Q: What does rev-vdW-DF2 give for Y2SeBr3 [Imm2]?
A: The ρ_calc is 4.60 g/cc, the energy relative to the most stable decomposition products is 129 meV per atom and the electronic density of states at the Fermi level N(E_F) is 0.55 per eV per atom.

Q: What does r²SCAN+D4 give for Cu3Si2Te2O13 [P2/m]?
A: The formation energy per atom is -1.50 eV per atom.

Task: estimate the PBE0 result for behierite (BO4Ta).
Answer: formation energy per atom -2.82 eV per atom

Q: What does HSE06 hybrid DFT give for KPZn [P6_3/mmc, No. 194]?
A: The calculated E_gap is 1.76 eV.

Q: What does r2SCAN meta-GGA give for pyrochlore Lu2O7Ru2 (remark: the magnetic order is undecided)?
A: The highest magnetic moment on any atom is 1.18 μ_B and the volume magnetization μ_0M is 0.00 T.

Task: estimate the r2SCAN meta-GGA result for F2Mg [I4/m, No. 87].
Answer: volume 13.4 Å³ per atom
In experiments on F2Mg (P42/mnm), the volume is 10.88 Å³/atom (diffraction).

Q: What does DFT (PBEsol) give for Li4S4Sn [C2/c, No. 15]?
A: The calculated smallest direct band-gap energy E_g,dir is 2.29 eV.
When Li4S4Sn (orthorhombic, Pnma) is measured, the band gap is 3.54 eV.

Q: What does HSE06 hybrid DFT give for H3K2Pt [Cmmm, No. 65]?
A: The calculated E_gap is 1.81 eV.

Task: estimate the r²SCAN+rVV10 result for CdKLiS2 [I-4m2, No. 119].
Answer: volume 22.7 Å³ per atom

Q: What does r2SCAN meta-GGA give for MnFeTe2 [P-4m2]?
A: The volume is 28.4 Å³ per atom.

Task: estimate the r²SCAN+rVV10 result for CuTe2Cl [Pcca].
Answer: bulk elastic modulus 25 GPa

Task: estimate the r²SCAN+U result for GdO6Ra2W [P-6m2, No. 187].
Answer: ρ_calc 9.17 g/cc and energy relative to the most stable decomposition products 40 meV per atom

Task: estimate the DFT (PBE) result for IrSn [P213].
Answer: formation energy per atom -0.05 eV per atom

Task: estimate the r²SCAN+rVV10 result for BaK2Mo2O8 [R-3m, No. 166].
Answer: calculated smallest direct band-gap energy E_g,dir 5.01 eV

Task: estimate the DFT (PBE) result for Sb2Sr2Te [I4/mmm, No. 139].
Answer: ρ_calc 5.32 g/cc, energy relative to the most stable decomposition products 90 meV per atom, cohesive energy of the solid 3.22 eV per atom and electronic density of states at the Fermi level N(E_F) 0.27 per eV per atom

Task: estimate the DFT (PBE) result for HgSe [Pnma, No. 62].
Answer: net magnetic moment μ 0.00 Bohr magnetons per atom

Task: estimate the r²SCAN+rVV10 result for Ta2NbB3S2 [P3m1].
Answer: net magnetic moment μ 0.00 Bohr magnetons per atom

Q: What does r²SCANh give for delafossite AlAuO2 [R-3m, No. 166]?
A: The calculated E_gap is 1.68 eV.

Task: estimate the r2SCAN meta-GGA result for KCoS2 [Cmcm].
Answer: ρ_calc 2.91 g/cc and cohesive energy of the solid 3.65 eV per atom

Task: estimate the r²SCAN+rVV10 result for BO3Sb [P2_12_12_1, No. 19].
Answer: net magnetic moment μ 0.00 Bohr magnetons per atom

Task: estimate the r2SCAN meta-GGA result for CaMgCdAs2 [P3m1].
Answer: formation energy per atom -0.95 eV per atom

Q: What does rev-vdW-DF2 give for SiS2 [P3121]?
A: The calculated E_gap is 2.27 eV.

Task: estimate the the RPA on formation and cohesion (on PBEsol's orbitals) result for LiNa2Sn [F-43m, No. 216] (remark: from white Sn).
Answer: RPA-calculated E_form -0.22 eV per atom

Q: What does r²SCAN+rVV10 give for Br4Cs2Pd [P4/mmm, No. 123]?
A: The net magnetic moment μ is 0.00 Bohr magnetons per atom.